Calculated properties

[sX-LDA] silver lead bromide (AgPbBr3) in No. 6: theoretical electronic band gap = 3.32 eV
[MN12-SX] PtBa intermetallic in No. 194: theoretical electronic band gap = 0.00 eV
[SCAN] ordered Sn0.5Si0.5O2 in No. 82, -2.4% uniaxial strain along [100]: theoretical electronic band gap = 3.93 eV
[DFT (r2SCAN)] magnesium cadmium zinc oxide (MgCd2ZnO4) in No. 156: theoretical electronic band gap = 0.55 eV
[hybrid DFT (HSE06)] ruthenium palladium silicide (RuPdSi) in No. 216: theoretical electronic band gap = 0.00 eV
[DD-r²SCANH] TlHI2 in No. 15: theoretical electronic band gap = 4.66 eV
[M05-2X] Cd6S3SeTe2 in No. 156: theoretical electronic band gap = 2.94 eV
[hybrid DFT (HSE06)] PbSnO3 (lead metastannate) in No. 148, at 3 GPa: theoretical electronic band gap = 3.87 eV [expt.: PbSnO3 (Fd-3m) at ambient pressure: band gap 2.8 eV (powder, UV-vis diffuse reflectance)]